With PBE, we obtain for a neutral missing silicon atom in GeO6Si2 (C2, #5) (36-atom simulation cell) a calculated largest spacing between adjacent energy levels near the Fermi level of 2.442 eV and a calculated gap between the highest occupied and lowest unoccupied levels of 0.314 eV.
With HSE06, we obtain for InGa2Al3N6 (P3m1) a calculated largest spacing between adjacent energy levels near the Fermi level of 2.175 eV and a calculated gap between the highest occupied and lowest unoccupied levels of 2.175 eV.
Calculations on neutral antisite aluminum on the gallium sublattice in AlGa3O8Zn2 (R-3m, #166) (28-atom simulation cell) with PBE+D4 yield a calculated largest spacing between adjacent energy levels near the Fermi level of 2.932 eV and a calculated gap between the highest occupied and lowest unoccupied levels of 2.932 eV.
Calculations on Al3O6Sc (R3, #146) with HSE06 yield a calculated largest spacing between adjacent energy levels near the Fermi level of 7.203 eV and a calculated gap between the highest occupied and lowest unoccupied levels of 7.203 eV.
With HSE06, we obtain for Pb substituting for Al in MgScAlO4 (R3m) (1 in 4) a calculated largest spacing between adjacent energy levels near the Fermi level of 2.124 eV, a calculated gap between the highest occupied and lowest unoccupied levels of 0.533 eV and a maximum local spin moment of 0.186 μB.
With HSE06@PBE, we obtain for neutral antisite indium on the gallium sublattice in GaInMgO4 (R3m, #160) (28-atom simulation cell) a calculated largest spacing between adjacent energy levels near the Fermi level of 3.717 eV and a calculated gap between the highest occupied and lowest unoccupied levels of 3.717 eV.
With HSE03, we obtain for an arsenic-for-phosphorus substitution in BP (I-4m2, #119) (+1.6% biaxial strain in the (001) plane, 1/16 doping) a calculated largest spacing between adjacent energy levels near the Fermi level of 1.544 eV and a calculated gap between the highest occupied and lowest unoccupied levels of 1.544 eV. When undoped BP (F-43m) is measured, the band gap is 2.0 eV (298 K).
With HSE06+D3(BJ), we obtain for GeMgN2 (P3m1, #156) (+1.6% biaxial strain in the (0001) plane, indexed on the ordered cell) a calculated largest spacing between adjacent energy levels near the Fermi level of 1.242 eV and a calculated gap between the highest occupied and lowest unoccupied levels of 1.242 eV. As measured, GeMgN2 (Pna21) has a band gap of 4.28 eV (film, optical transmittance).